{"formula": "MgGeN₂", "sg": "P3m1", "xc": "DFT (PBEsol)", "single-crystal elastic constant C33 [GPa]": 279.4, "single-crystal elastic constant C44 [GPa]": 54.96, "ν_VRH": 0.280, "longitudinal wave velocity of the polycrystalline aggregate [km/s]": 7.358, "aggregate shear-wave velocity VS [km/s]": 4.069, "θD^el [K]": 590.0}
{"formula": "Mo2SSe3", "sg": "P-3m1", "case": "P-3m1 order with 20% unlike pairs", "xc": "r2SCAN+D3(BJ)-ATM", "V/N [Å3/atom]": 20.1}
{"formula": "Cd5S2SeTe2", "sg": "R3m", "case": "-1.5% uniaxial strain along [0001]", "xc": "HSE06 hybrid DFT", "calculated lowest direct band-gap energy E_dir [eV]": 0.922}
{"formula": "HfTa₂Nb₃C₆", "sg": "Cm", "case": "biaxial ε∥ = +3%, (100) plane", "xc": "DFT (PBEsol)", "density of electronic states g(E) within roughly 0.4 eV on either side of the Fermi level [states/eV per atom]": 0.331, "strain energy [meV per atom]": 35.81, "avg. in-plane stress (+ = tension) [GPa]": 16.67}
{"formula": "Mo3Co", "sg": "Pm-3n", "xc": "vdW-DF-C09", "total magnetic moment per atom [μ_B/atom]": 0.25}
{"formula": "CoNiAl2", "sg": "Cmmm", "xc": "MEAM (force field)", "remark": "doubtful: it relaxed to a cell whose proportions differ from the given one's by over 8%", "GH [GPa]": 93.91, "E_VRH [GPa]": 235.6, "ν_VRH": 0.255, "longitudinal wave velocity of the polycrystalline aggregate [km/s]": 6.902, "aggregate shear-wave velocity VS [km/s]": 3.961, "θD^el [K]": 573.7}
{"formula": "baddeleyite-type HfO₂", "case": "biaxial ε∥ = -4.5%, (010) plane", "experiment": "unstrained HfO2 (P21/c): volume 11.53 Å³/atom (diffraction)", "xc": "PET-MAD-S 1.6 (machine-learned potential)", "V/N [Å3/atom]": 10.9}
{"formula": "TiAsCl", "sg": "P3m1", "case": "+3% biaxial strain parallel to (0001), zero out-of-plane strain", "xc": "GW (G0W0@PBE)", "calculated E_gap [eV]": 1.24}
{"formula": "PtPb", "sg": "P63/mmc", "case": "on the lattice of PtSn", "xc": "r2SCAN meta-GGA", "density of electronic states g(E) within roughly 0.2 eV on either side of the Fermi level [states/eV per atom]": 0.408, "avg. Fermi velocity vF [10⁵ m/s]": 9.183}
{"formula": "Mo4SSe3Te4", "sg": "Pm", "case": "-0.8% uniaxial strain along [010]", "xc": "r2SCAN+rVV10", "V/N [Å3/atom]": 22.7}
{"formula": "rutile-type RuO₂", "case": "at a pressure of 4.5 GPa", "xc": "DFT (PBEsol)", "density of electronic states g(E) within roughly 0.2 eV on either side of the Fermi level [states/eV per atom]": 0.555}
{"formula": "AlB₅P₆", "sg": "Amm2", "case": "at a pressure of 2 GPa", "xc": "GFN1-xTB (tight binding)", "density of electronic states g(E) within roughly 0.4 eV on either side of the Fermi level [states/eV per atom]": 0.099}
{"formula": "α-Al₂O₃", "sg": "R-3c", "experiment": "band gap 8.8 eV (α, 300 K)", "xc": "HSE06+D3(BJ)", "calculated lowest direct band-gap energy E_dir [eV]": 7.994}
{"formula": "L21 AuAgZn₂", "xc": "DFT (PBEsol)", "lowest optical-branch frequency at the BZ center (negative for an imaginary mode) [cm⁻¹]": 99.89}
{"formula": "VAsCl", "case": "ultrathin sheet, keeping the VAsBr lattice", "xc": "DFT (PBE)", "mean nearest-neighbor separation [Å]": 2.497, "thickness d from the bottommost to the topmost atom [Å]": 2.970, "average distance from the Cl site to its 3 nearest neighbors [Å]": 2.540}
{"formula": "ordered CuGa₀.₅Al₀.₅O₂", "sg": "P2/m", "case": "at a pressure of 2.5 GPa", "xc": "DFT (PBE)", "electron effective mass m* [m₀]": 0.53}
{"formula": "ZrTi₂Si₂Ge", "sg": "Cmmm", "case": "-0.75% uniaxial strain parallel to [100]", "xc": "DFT (PBE)", "longest Si–X distance (X = first-shell neighbor) [Å]": 3.059, "average lateral strain [%]": 0.275}
{"formula": "Al2InGaSe6", "sg": "R3", "xc": "SevenNet-0+D3(BJ) (machine-learned potential)", "single-crystal elastic constant C44 [GPa]": 15.01, "ν_VRH": 0.385, "longitudinal wave velocity of the polycrystalline aggregate [km/s]": 4.377, "aggregate shear-wave velocity VS [km/s]": 1.892, "θD^el [K]": 227.5}
{"formula": "ordered PtS₀.₅Te₀.₅", "case": "ultrathin sheet, uniaxially strained by +0.5% along a shortest lattice vector", "xc": "DFT (PBEsol)", "density of electronic states g(E) within roughly 0.2 eV on either side of the Fermi level [states/eV per atom]": 0.556, "strain energy [meV per atom]": 0.042, "in-plane uniaxial stress (+ tensile, − compressive) [N/m]": 0.204}
{"formula": "FeVSi₂", "sg": "P2₁", "xc": "MACE-MPA-0 (machine-learned potential)", "V/N [Å3/atom]": 12.0}
{"formula": "Pt4AlTlP3I3", "sg": "P3m1", "xc": "DFT (PBE)", "calculated E_gap [eV]": 0.00}
{"formula": "Ta3SnO6", "sg": "P63/mcm", "xc": "DFT (PBE)", "remark": "doubtful", "density of electronic states g(E) within roughly 0.4 eV on either side of the Fermi level [states/eV per atom]": 0.234}
{"formula": "Ag₃Cu₃Sn₂", "sg": "Pmm2", "case": "biaxial ε∥ = -1.5%, (100) plane", "xc": "r2SCAN meta-GGA", "density of electronic states g(E) within roughly 0.2 eV on either side of the Fermi level [states/eV per atom]": 0.236, "avg. in-plane stress (+ = tension) [GPa]": -2.019}
{"formula": "GePb₃", "sg": "P-4m2", "xc": "PBE+D3(BJ)", "remark": "doubtful", "avg. Fermi velocity vF [10⁵ m/s]": 5.518}